Calculated properties

At the GGA-PBEsol level, Al2Ga2N3Sb in No. 156 (remark: doubtful: it includes the strain energy of another functional's geometry) shows a formation enthalpy of -0.72 eV atom⁻¹.
According to r2SCAN meta-GGA, Au2Ti in No. 139 (under biaxial strain of +1.6% in the (001) plane) has a magnetization M of 0.16 μB/atom.
At the HSE06@PBE level, Bi6Te5Se in No. 156 (under biaxial strain of -3% in the (0001) plane, other dimensions fixed) (remark: doubtful: the k-points may have missed a band edge, or a crossing of bands) shows a computed Eg of 0.24 eV.
At the HSE06@PBE level, beta-tridymite SiO2 in P63/mmc (+2% biaxial strain in the (0001) plane) shows a computed smallest valence-to-conduction band gap at the same k-point of 7.018 eV. In the lab, unstrained SiO2 (P42/mnm) shows an optical gap of 8.75 eV (single crystal, 290 K, optical absorption threshold).
According to rev-vdW-DF2, GaIn5N6 in No. 157 has a V/N of 15.0 Å^3/atom.
According to PBE+D3, elpasolite (dipotassium sodium hexafluoroaluminate) (under biaxial strain of +1.5% in the (111) plane, other dimensions fixed) has an energy relative to the unstrained structure of 2.138 meV per atom and a mean in-plane normal stress in the tension-positive convention of 1.526 GPa.
At the r2SCAN meta-GGA level, Cu5Ag3O4 in No. 5 shows an average Ag-site bond length (first coordination sphere) of 2.252 Å.
At the GGA-PBEsol level, a two-dimensional structure of indium sulfide (remark: doubtful) shows a length of lattice vector b of 9.783 Å.
At the GGA-PBE level, CdP2 in Pna21 shows a relative energy E_rel (reference: P43212 structure) of 0.31 meV per atom.
According to GGA-PBE, Si2CO6 in No. 21 has a computed Eg of 6.13 eV.
At the r2SCAN meta-GGA level, ordered Hg0.25Zn0.75Se in No. 156 shows a computed Eg of 0.72 eV.
At the GGA-PBEsol level, a two-dimensional structure of tin diselenide shows a computed Eg of 0.74 eV.
At the GGA-PBE level, vacancy-ordered double perovskite cesium tellurium chloride shows a V/N of 34.4 Å^3/atom. When it is measured, the volume is 31.65 Å³/atom (diffraction).
At the GGA-PBE level, MgCNi3 in Pm-3m (at 12 GPa) shows a DOS near EF (about ±0.2 eV) of 0.850 states/eV per atom, a direction-averaged Drude plasma frequency of 3.441 eV and a direction-averaged ρλ of 10.81 10⁻¹⁶ Ω m². When MgCNi3 (Pm-3m) at ambient pressure is measured, the plasma energy is 2.11 eV (polycrystal, 300 K, Drude-Lorentz fit to infrared conductivity).
At the GGA-PBEsol level, ordered TaAs0.5P0.5 in No. 44 (under biaxial strain of -0.8% in the (100) plane) (remark: doubtful: the k-mesh, or the interpolation on it, may be too coarse) shows a DOS near EF (about ±0.2 eV) of 0.131 states/eV per atom.
At the GGA-PBE level, AlSc2N3 in No. 164 (lattice fixed to that of Sc2GaN3) shows a computed Eg of 0.43 eV.